According to MACE-MPA-0 (machine-learned potential), Mg2Ca2EuSrP2As2 (space group Cm) ((1+1) SL) has a V/N of 26 A^3/atom.
According to optB88-vdW, Cr4TiHf (space group F-43m) ((1+1) SL) has a V/N of 14 A^3/atom.
According to HSE06+D3(BJ), HfSeTe (space group P-3m1) has a calculated E_g of 0.3 eV.
In the lab, Ni3Si (Pm-3m) shows a formation enthalpy of -149 kJ/mol (298 K). At the MACE-MPA-0 (machine-learned potential) level, L12 Ni3Si shows a formation energy per atom of -0.4 eV/atom.
According to MACE-MPA-0 (machine-learned potential), Ni6WMo (space group P4/mmm) ((1+1) SL) has a formation energy per atom of 0.0 eV/atom.
According to SevenNet-0 (machine-learned potential), AlGaNi2Co2Ti2 (space group P-4m2) has a V/N of 13 A^3/atom.
According to DFT-HSE06, Zr2LaSi (space group Cmcm) (remark: doubtful: it includes the strain energy of another functional's geometry) has a formation energy per atom of -0.5 eV/atom.
At the TPSS level, Al2SeSBr2 (space group Pm) (remark: doubtful) shows a hole eff. mass (directional harmonic avg.) of 1.061 m_0.
At the WC level, Fe2WMoTa4 (space group P4/mmm) ((1+1) SL) shows a net spin moment of 0.1 Bohr magnetons per atom.
According to DFT-PBEsol, W3Mo3Nb2Ta4 (space group R-3m) ((1+1) SL) has a V/N of 17 A^3/atom.
According to DFT-HSE06, SnSr6SiO2 (space group P4/mmm) ((2+2) SL) has a V/N of 26 A^3/atom.
At the DFT-r2SCAN level, RhCoLa2Sr2 (space group C2/m) ((2+2) SL) shows a formation energy per atom of -0.2 eV/atom.
According to DFT-r2SCAN, SnZnHf4 (space group P4/mmm) ((1+1) SL) has a ρ of 11.90 g/cm3, a ⟨d_NN⟩ of 2.996 Å, a unit-cell parameter a of 3.201 Å, a c of 12.22 Å, an avg. distance from Sn to its 14 NNs of 3.359 Å and an avg. distance from Zn to its 14 NNs of 3.106 Å.
According to WC, CdCoRhTa (space group I-4m2) has a V/N of 15 A^3/atom.
Experiment gives Mg2BaSb2 (P-3m1) a volume of 31.92 Å³/atom (diffraction). At the r²SCAN+D3(BJ) level, Mg2BaSb2 (space group I4/mmm) shows a V/N of 30 A^3/atom.
According to DFT-r2SCAN, LaYMgAl (space group P4mm) has a calculated E_g of 0.0 eV.